{"formula": "CN3Nb2Ta2", "sg": "No. 187", "case": "-0.8% biaxial strain parallel to (0001)", "xc": "AM05", "remark": "doubtful", "DOS within ~0.2 eV of EF [states/eV per atom]": 0.398}
{"formula": "Rh2Sn", "sg": "No. 62", "case": "uniaxial [010] strain of -1%", "xc": "PBE", "average volume per atom [Å^3/atom]": 16.1, "lab value": "unstrained Rh2Sn (Pnma): volume 15.94 Å³/atom (diffraction)"}